First-principles data

compound & symmetry & system & functional & remark & result & experimental value \\
\hline
Cu$_2$InGaO$_4$ & P$\bar{3}$m1, no. 164 & - & PBEsol & - & G$_H$ 43.65 GPa; modulus of elasticity (Hill average) 119.1 GPa; single-crystal elastic constant C11 188.4 GPa; single-crystal elastic constant C12 86.46 GPa; single-crystal elastic constant C33 414.2 GPa & - \\
BaCrO$_3$ & P$\bar{3}$m1, no. 164 & - & PBE+U & - & volume per atom 13.1 Å³/atom & - \\
ZrPI & - & two-dimensional (2D) nanosheet, biaxial in-plane strain ε = +2% & LDA & - & electron band mass 0.59 m_0 & - \\
Ge$_7$C & P$\bar{4}$3m, no. 215 & under biaxial strain of +3% in the (001) plane & SevenNet-l3i5 (machine-learned potential) & - & energy difference ΔE with respect to the unstrained lattice 8.083 meV atom⁻¹; average in-plane stress (σ$_{xx}$ + σ$_{yy}$)/2 (tensile > 0) 2.062 GPa & - \\
SnGeO$_2$Se$_2$ & Cmmm, no. 65 & - & LDA & - & volume per atom 17.2 Å³/atom & - \\
Sr2CaTi3O9 & P4/mmm & at 1.5 GPa & AM05 & doubtful & direction-averaged hole mass m$_h$ (harmonic mean) 1.119 m_0 & - \\
BaPd2SbBi & Pmm2 & +2.4% biaxial strain in the (001) plane & WC & - & electronic density of states near the Fermi level (within about 0.2 eV) 0.561 states/eV per atom & - \\
Mn$_2$CuCoGe$_2$ & P$\bar{6}$m2, no. 187 & +1.6% uniaxial strain parallel to [1$\bar{1}$00] & PBEsol & - & electronic density of states near the Fermi level (within about 0.2 eV) 0.726 states/eV per atom; DOS spin polarization near E$_F$ -13.97 %; maximum local spin moment 2.832 μB & - \\
K$_2$CuAs & Cmcm, no. 63 & ε$_{biax}$ = -2.25% in the (001) plane, all other strains zero & PBE0 & - & computed E$_g$^dir 2.720 eV & - \\
C15 CaIr$_2$ & - & - & PBE & doubtful: it includes the strain energy of another functional's geometry & E$_f$ -0.41 eV/atom & - \\
Ru$_6$Rh$_7$Co & P3m1, no. 156 & under biaxial strain of -2% in the (0001) plane & PBE & - & magnetic moment per atom 0.11 μB per atom & - \\
Ga$_2$AlP$_2$N & P3m1, no. 156 & under biaxial strain of -1.5% in the (11$\bar{2}$0) plane & MACE-MPA-0+D3(BJ) (machine-learned potential) & - & energy difference ΔE with respect to the unstrained lattice 4.406 meV atom⁻¹; average in-plane stress (σ$_{xx}$ + σ$_{yy}$)/2 (tensile > 0) -2.806 GPa & - \\
Pt2PdNiGe4 & Pm & - & PET-OMat-S (machine-learned potential) & without LO-TO splitting & highest optical phonon frequency at Γ 247 1/cm & - \\
Ga$_5$P$_3$As$_2$ & R3m, no. 160 & fixed Al$_5$P$_3$As$_2$ cell & PBE & - & computed E$_{gap}$ 0.88 eV & unstrained GaAs0.4P0.6 (alloy, F-43m): band gap 2.1 eV (300 K) \\
tetragonal PbTiO$_3$ & P4mm, no. 99 & under biaxial strain of +0.8% in the (001) plane & PBEsol & without LO-TO splitting & highest optical phonon frequency at Γ 631 1/cm & unstrained PbTiO3 (tetragonal perovskite, P4mm): highest zone-centre phonon 626.8 cm⁻¹ (ceramic, 300 K, unpolarised Raman) \\
MoNbSe$_4$ & P$\bar{6}$m2, no. 187 & 6 GPa & PBE+D3(BJ) & - & unit-cell parameter a 3.278 Å; c 12.02 Å; ρ 7.496 g/cm³; ⟨d$_{NN}$⟩ 2.532 Å; shortest Se nearest-neighbour distance 2.513 Å; d$_{max}$ from Se to its first coordination shell 2.551 Å & - \\
GaAlSb$_2$ & Cm, no. 8 & Cm-type order, 39% pairs of dissimilar atoms & PBE & - & volume per atom 30.1 Å³/atom & - \\
ZrTi$_2$MoSi$_8$ & C222, no. 21 & - & PBE & - & E$_f$ -0.52 eV/atom & - \\
Ge$_2$In$_2$O$_5$ & P$\bar{3}$m1, no. 164 & - & LDA & - & computed E$_{gap}$ 0.27 eV & - \\
HfZrSe$_4$ & - & two-dimensional (2D) nanosheet, uniaxial strain ε$_{yy}$ = +1.2%, y in-plane and ⊥ shortest lattice vector & PBE & doubtful & electron band mass 0.31 m_0 & - \\
NbMnPb & P$\bar{6}$2m, no. 189 & - & LAK & doubtful: it includes the strain energy of another functional's geometry & E$_f$ 0.47 eV/atom & - \\
HfZrNi2Si4 & Pm & -3% biaxial strain in the (001) plane & PBE & - & electronic density of states near the Fermi level (within about 0.2 eV) 0.251 states/eV per atom & - \\
2H-GaP & - & under biaxial strain of -1% in the (0001) plane & PBE+D4 & - & volume per atom 19.7 Å³/atom & unstrained GaP (F-43m): volume 20.24 Å³/atom (diffraction) \\
B1 InN & - & - & PBE & - & ρ 8.198 g/cm³; ⟨d$_{NN}$⟩ 2.354 Å; unit-cell parameter a 4.708 Å; mean bond length between the In site and its 6 nearest neighbours 2.354 Å & InN (P63mc): density 6.81 g/cm³ (298 K) \\
Ga2Al2B3As7 & I-4m2 & -1.2% uniaxial strain along [100] & PBEsol & - & volume per atom 18.5 Å³/atom & - \\
LiBiO$_2$ & R$\bar{3}$m, no. 166 & - & PBE+D3(BJ) & - & direction-averaged hole mass m$_h$ (harmonic mean) 1.081 m_0 & - \\
PdAuAg2 & Pmm2 & - & PBEsol & - & volume per atom 16.1 Å³/atom & - \\
LuBi$_2$FeO$_6$ & R$\bar{3}$, no. 148 & 20 GPa & HSE06 & - & computed E$_{gap}$ 0.00 eV & - \\
K$_2$NaInAs$_2$ & Ibam, no. 72 & - & PBE & - & computed E$_{gap}$ 0.61 eV & - \\
orthorhombic-I HfO2 & Pbca & +0.8% biaxial strain in the (001) plane & HSE06@PBE & - & computed E$_g$^dir 5.854 eV & unstrained HfO2 (monoclinic, P21/c): smallest direct gap 5.61 eV (powder, 300 K, diffuse reflectance) \\
AuAg$_3$Sn$_4$ & C2/m, no. 12 & fixed AuCu$_3$Sn$_4$ cell & PBEsol & - & electronic density of states near the Fermi level (within about 0.2 eV) 0.290 states/eV per atom & - \\
In$_2$Ga$_2$NAs$_3$ & Pm, no. 6 & ε$_{biax}$ = +1% in the (100) plane, all other strains zero & PBEsol & - & ⟨d$_{NN}$⟩ 2.307 Å; shortest In nearest-neighbour distance 2.186 Å; d$_{max}$ from In to its first coordination shell 2.224 Å & - \\